ScGa2N3 (Cm) / PET-MAD-S 1.6 (machine-learned potential) (remark: without LO-TO splitting) / ω_max(Γ) 713 cm^-1
ordered AlP0.5Sb0.5 (P3m1), lattice parameters set to Al2AsSb values / DFT-LDA (remark: without LO-TO splitting) / ω_max(Γ) 391 cm^-1
3C-SiC (F-43m), +1% biaxial strain in the (001) plane / GFN1-xTB (tight binding) (remark: without LO-TO splitting) / ω_max(Γ) 676 cm^-1; vs experiment: unstrained SiC (3C (zinc blende), F-43m): highest zone-centre phonon = 797.5 cm⁻¹ (292 K, FTIR reflectance)
Al3As2Sb (I-4m2) / PBE+D4 (remark: without LO-TO splitting) / ω_max(Γ) 372 cm^-1
HfSnO4 (P-421m) / DFT (PBEsol) (remark: without LO-TO splitting) / ω_max(Γ) 770 cm^-1
ordered Cd0.5Zn0.5Te (P3m1), 6 GPa / DFT (PBE) (remark: without LO-TO splitting) / ω_max(Γ) 198 cm^-1
calcium boride (CaB6) (Pm-3m) / DFT (PBEsol) (remark: without LO-TO splitting) / ω_max(Γ) 1289 cm^-1; vs experiment: highest zone-centre phonon = 1279 cm⁻¹ (powder, Raman at ambient pressure)
ZrSiC2 (R3m) / DFT (PBEsol) (remark: without LO-TO splitting) / ω_max(Γ) 765 cm^-1
FeCoB2 (Amm2) / PET-OMat-S (machine-learned potential) (remark: without LO-TO splitting) / ω_max(Γ) 697 cm^-1
NiAg (R-3m) / EAM (force field) (remark: without LO-TO splitting) / ω_max(Γ) 225 cm^-1
NaLiTa2O4 (P-3m1) / PET-MAD-S 1.6 (machine-learned potential) (remark: without LO-TO splitting) / ω_max(Γ) 645 cm^-1
Fe3CoNi (R3m) / MACE-MPA-0 (machine-learned potential) (remark: without LO-TO splitting) / ω_max(Γ) 221 cm^-1
NaLi2F3 (Immm), at 3 GPa / DFT (PBEsol) (remark: without LO-TO splitting) / ω_max(Γ) 455 cm^-1
V6BiN2 (P312) / PET-OMAD-S (machine-learned potential) (remark: without LO-TO splitting) / ω_max(Γ) 643 cm^-1
In3BP4 (P-43m) / DFT (PBEsol) (remark: without LO-TO splitting) / ω_max(Γ) 543 cm^-1
NbNF (Cmmm) / MACE-MPA-0 (machine-learned potential) (remark: without LO-TO splitting) / ω_max(Γ) 631 cm^-1